First-principles data

Sb₂B₂PAs₃ in Cm
functional: PET-OMat-S (machine-learned potential)
mean atomic volume: 21 A^3/atom

CuInO₂ in C2
functional: PBEsol
mean atomic volume: 13 A^3/atom
experimental value: CuInO2 (R-3m): volume 13.60 Å³/atom (diffraction)

VAu₂ in Immm
functional: PET-OMat-S (machine-learned potential)
remark: not the ground state; doubtful: it relaxed to a cell whose proportions differ from the given one's by over 8%
mean atomic volume: 17 A^3/atom
experimental value: VAu2 (Cmcm): volume 15.93 Å³/atom (diffraction)

Nb₂Cu in P6₃/mmc, P = 10 GPa
functional: r²SCAN
mean atomic volume: 15 A^3/atom